Calculated properties

Calculations on Bi₂Ba₄O [I4mm] with HSE06 yield an energy of formation of -1.60 eV/atom.
Calculations on Hg₂MgTe₃ [P3m1] with r2SCAN+rVV10 yield an energy of formation of -0.44 eV/atom.
Calculations on Ir₆La₄O₁₉ [I23] with PBEsol yield an energy of formation of -1.78 eV/atom.
Calculations on DyClF₂ [Cmcm] with optB86b-vdW yield an energy of formation of -3.72 eV/atom.
Calculations on Mn₃Mg₂O₇ [P-1] with r2SCAN yield an energy of formation of -2.35 eV/atom.
Calculations on Mo₃WSc₁₇O₃₆ [P1] with r2SCAN yield an energy of formation of -3.41 eV/atom.
With r2SCAN, we obtain for Co₃Fe₂Ge [P-3m1] an energy of formation of -0.20 eV/atom.
Calculations on WBi₂O₆ [Aea2] with r2SCAN yield an energy of formation of -1.84 eV/atom. In the lab, WBi2O6 (Pca21) shows a formation enthalpy of -1441 kJ/mol (oxide-melt solution calorimetry).
Calculations on InSrGeH [P3m1] with r2SCAN yield an energy of formation of -0.50 eV/atom.
With r2SCAN+rVV10, we obtain for Pb₂TeCl₂ [P-3m1] an energy of formation of -1.02 eV/atom.
Calculations on KGeON [Pca21] with r2SCAN+rVV10 yield an energy of formation of -1.22 eV/atom.
With r2SCAN, we obtain for Mg5Rh2 [P63/mmc] an energy of formation of -0.37 eV/atom.